With hybrid DFT (HSE06), we obtain for Ga5CoU in P4/mmm a mean atomic volume of 16.6 Å3/atom. Measurements on it find a volume of 17.24 Å³/atom (diffraction).
Calculations on C2H3AuClN in P21/m (at 2 GPa) with SevenNet-l3i5+D3(BJ) (machine-learned potential) yield a mean atomic volume of 12.2 Å3/atom.
Calculations on PtMgO3 in P6322 with MACE-MPA-0 (machine-learned potential) yield a mean atomic volume of 11.7 Å3/atom.
Calculations on Mn2Co3In in P-3m1 with DFT-PBEsol yield a mean atomic volume of 12.2 Å3/atom.
With rev-vdW-DF2, we obtain for MoSe2 in P-6m2 a mean atomic volume of 22.4 Å3/atom.
Calculations on BiCaBaBr in R-3m (-4.5% uniaxial deformation along [1-100]) with PET-OMAD-S (machine-learned potential) yield a mean atomic volume of 37.9 Å3/atom.
With DFT-PBEsol, we obtain for IrAlF6 in R-3 a mean atomic volume of 11.5 Å3/atom.
With PET-OMat-S (machine-learned potential), we obtain for WSrF6 in Fm-3m a mean atomic volume of 22.0 Å3/atom.